Compound	Symmetry	System	Method	Remark	Result	experiment
GeTiO4	Cmmm	-	GGA-PBE	-	volume 10.3 Å³ per atom	-
CoAgAl2	P4/mmm	-	GGA-PBEsol	-	density of states within about 0.4 eV of the Fermi level 0.373 states/eV per atom; spin polarisation near the Fermi level 2.92 %; largest spin moment on one atom 0.537 μB	-
Li5NCl2	R-3m	C substituting for N, 1 in 4	GGA-PBEsol	doubtful: the moment doesn't fit the electron count, so bands are partly filled on this k-mesh	net spin moment of the cell 0.778 μB; largest spin moment on one atom 0.324 μB	-
ordered Mg$_{0.5}$Zn$_{0.5}$O(010)	No. 12	7.6 Å thick film	LDA	doubtful: it includes the strain energy of another functional's geometry	surface energy 2.14 J/m²	-
luzonite Al$_{0.25}$Ga$_{0.75}$As	-	-	GW (G0W0@PBE)	-	calculated band gap 1.60 eV	Al0.25Ga0.75As (alloy, F-43m): band gap = 1.81 eV (film, 300 K, direct, reflectivity)
ordered Hf$_{0.25}$Zr$_{0.75}$O$_{2}$	No. 121	-	r²SCAN	-	calculated band gap 4.72 eV	-
PdPt$_{4}$	No. 12	-	GGA-PBEsol	-	density of states within about 0.2 eV of the Fermi level 1.818 states/eV per atom	-
TaNbN2	P-6m2	-	GGA-PBE	-	density of states within about 0.4 eV of the Fermi level 0.188 states/eV per atom	-
InSb	-	(110) film, about 9 Å thick	PBE+D2	-	electron affinity 3.86 eV	-
CuBr2	C2/m	-	PBE+D3(BJ)	-	volume 24.5 Å³ per atom	volume = 25.58 Å³/atom (293 K, diffraction)
tetragonal Al₃CuCoIr	P4mm	-	r²SCAN	-	density of states within about 0.4 eV of the Fermi level 0.229 states/eV per atom; spin polarisation near the Fermi level 1.98 %; largest spin moment on one atom 0.749 μB	-
ordered Sn$_{0.25}$Ge$_{0.75}$	No. 160	H$_{\mathrm{i}}^{0}$, 28-site supercell	WC	-	density of states within about 0.4 eV of the Fermi level 0.141 states/eV per atom	-
ordered WS$_{1.5}$Te$_{0.5}$	No. 31	atomically thin sheet, 3-layer	optB88-vdW	doubtful	electron affinity 5.94 eV	-
Sc$_{2}$Se$_{2}$Te	No. 119	-	GGA-PBEsol	-	lattice constant a 4.077 Å; lattice constant c 16.78 Å; density 4.471 g/cm³; mean distance to the nearest neighbour 2.637 Å; shortest distance between two atoms 2.541 Å	-
ordered Hg$_{0.5}$Zn$_{0.5}$Se(11$\bar{2}$0)	No. 156	6.2 Å thick film	r²SCAN	-	electron affinity 4.12 eV	-
Sn$_{2}$ZnNi	-	thin (10$\bar{1}$0)-oriented layer, approximately 7 Å thick, with Ge on the outermost Sn sites	GGA-PBEsol	-	mean distance to the nearest neighbour 2.447 Å; height between the outermost atoms 4.717 Å; distance from a replaced site to the nearest atom of the rest of the film 2.375 Å	-